Simulation summary

We ran LDA on ZrHfSr₂O₆ [I4/m] and found that its volume per atom is 13.3 A^3/atom. We ran PBE on TaN [I41md] (-1.5% biaxial strain in the (110) plane) and found that its volume per atom is 10.7 A^3/atom. In experiments on unstrained TaN (P6/mmm), the volume is 11.28 Å³/atom (diffraction). When Ge₂SiN₄ [P2₁/m] (uniaxial strain ε = +2% along [001]) is calculated with PET-MAD-S 1.6 (machine-learned potential), the volume per atom is 11.7 A^3/atom. When Ni₂RuGe₆ [P3̄m1] is calculated with LAK, the volume per atom is 16.5 A^3/atom. We ran MACE-MPA-0 (machine-learned potential) on In2B5AlN8 [P3m1] (-2% biaxial strain in the (0001) plane) and found that its volume per atom is 8.5 A^3/atom. When YInSb₂N₄ [Pmm2] is calculated with PET-OMAD-S (machine-learned potential), the volume per atom is 14.5 A^3/atom. We ran PBEsol on AlGaAsSb [Pmm2] and found that its volume per atom is 25.7 A^3/atom. We ran PET-OMat-S (machine-learned potential) on Nb₃TaAs₂N₂ [Pmm2] and found that its volume per atom is 14.4 A^3/atom. When MgLa₄OS₆ [P6₃mc] (uniaxial strain ε = +3% along [0001]) is calculated with MACE-MPA-0 (machine-learned potential), the volume per atom is 22.7 A^3/atom. When ZrHfBa₂O₆ [P4/mmm] is calculated with SevenNet-0 (machine-learned potential), the volume per atom is 15.1 A^3/atom. When Cd2Fe2OF6 [Fd-3m] is calculated with PBE+U, the volume per atom is 13.4 A^3/atom. We ran GFN1-xTB (tight binding) on SnGe [F-43m] and found that its volume per atom is 28.3 A^3/atom. When Zr₂HfO₆ [P3̄m1] is calculated with PBEsol, the volume per atom is 10.7 A^3/atom. We ran MACE-MPA-0 (machine-learned potential) on Si₂GeC [Cm] (remark: doubtful: it relaxed to a cell whose proportions differ from the given one's by over 8%) and found that its volume per atom is 14.9 A^3/atom. We ran r2SCAN on Heusler InAg₂Li and found that its volume per atom is 17.7 A^3/atom. Measurements on it find a volume of 17.72 Å³/atom (diffraction). When manganese antimonide [P6₃/mmc] is calculated with MACE-MPA-0 (machine-learned potential), the volume per atom is 20.2 A^3/atom. Measurements on it find a volume of 21.57 Å³/atom (diffraction). We ran GFN1-xTB (tight binding) on W₄S₅Se₃ [P3m1] ((0001) in-plane biaxial strain of -2%) and found that its volume per atom is 17.1 A^3/atom. We ran PBE on Ga₃YN₄ [Pc] and found that its volume per atom is 13.2 A^3/atom. When GaSc₂YN₄ [R3m] (20% unlike-species pairs, R3m ordering) is calculated with SevenNet-l3i5 (machine-learned potential), the volume per atom is 11.9 A^3/atom. When Sc₂GeSiO₇ [Cm] ((001) in-plane biaxial strain of +1.6%) is calculated with rigid-ion Morse (force field), the volume per atom is 12.3 A^3/atom. When SiSn [F4̄3m] is calculated with PBE, the volume per atom is 28.1 A^3/atom. We ran PBE on ZnMgSe₂ [P3m1] and found that its volume per atom is 26.0 A^3/atom. When NbTa₂N₃ [P6̄2m] is calculated with SevenNet-l3i5 (machine-learned potential), the volume per atom is 11.7 A^3/atom. When NiAs-type nickel selenide (at 3 GPa) is calculated with PET-OMat-S (machine-learned potential), the volume per atom is 15.0 A^3/atom. Experiment gives NiSe (P63/mmc) at ambient pressure a volume of 15.51 Å³/atom (diffraction). We ran PBE on L12 Pt3Zn [Pm-3m] (+2% uniaxial strain along [001]) and found that its volume per atom is 15.3 A^3/atom. In experiments on unstrained Pt3Zn (Pm-3m), the volume is 14.75 Å³/atom (diffraction). We ran PBEsol on YNiO3 [R-3c] and found that its volume per atom is 10.2 A^3/atom. When Zn₂CdMg₂O₅ [Imm2] is calculated with MACE-MPA-0 (machine-learned potential), the volume per atom is 13.1 A^3/atom. We ran PET-MAD-S 1.6 (machine-learned potential) on GaIn₇P₄As₄ [Pmm2] ((001) in-plane biaxial strain of +0.8%) and found that its volume per atom is 26.5 A^3/atom. We ran PBEsol on lanthanum vanadite [Pm3̄m] and found that its volume per atom is 11.3 A^3/atom. In experiments on LaVO3 (Pm-3m), the volume is 11.96 Å³/atom (diffraction). When NiCoSi₄ [R3̄m] (uniaxial strain ε = +1.5% along [0001]) is calculated with GFN1-xTB (tight binding), the volume per atom is 14.3 A^3/atom. We ran PBEsol on GeSi₃ [P3m1] ((0001) in-plane biaxial strain of +1.2%) and found that its volume per atom is 21.0 A^3/atom. We ran MACE-MPA-0 (machine-learned potential) on SnSi₂O₆ [C222] and found that its volume per atom is 16.5 A^3/atom.